Simulation summary

| crystal | space group | case | functional | atomic volume [A^3/atom] | experiment |
|---|---|---|---|---|---|
| tantalum pentoxide | Pmm2 | +2% biaxial strain parallel to (100) | DFT (PBE) | 13.2 | unstrained Ta2O5 (Pmmm): volume = 12.73 Å³/atom (diffraction) |
| InCd3 | Pm-3m | - | DFT (r2SCAN) | 22.7 | - |